Calculated properties

- kesterite Cu2ZnGeS4, Ta on the Ge site, 1 in 4: r2SCAN meta-GGA computed max. energy gap near EF 0.893 eV, computed E_gap (HOMO-LUMO) 0.000 eV [experiment: undoped Cu2ZnGeS4 (I-4): band gap 2.25 eV (single crystal, spectroscopic ellipsometry at room temperature)]